NaCl-type tin monoarsenide(001), 11.4 Å thick
functional: RPBE+D3
workfunction: 4.4 eV

antifluorite Rb2Se in Fm-3m
functional: DFT (PBEsol)
lattice parameter a: 7.948 Å
density ρ: 3.306 g cm⁻³
mean nearest-neighbour distance: 3.442 Å
minimum distance between any two atoms: 3.442 Å
measured: a = 8.019 Å (diffraction), density = 3.22 g/cm³ (cubic, 298 K)

Pb3S2Se(110) in I4/mmm, #139, 6.0 Å thick
functional: LAK
electron affinity χ: 2.4 eV

ZrO2, (010) film, about 8 Å thick, with Ti for the outermost Zr
functional: TPSS
electron affinity χ: 2.6 eV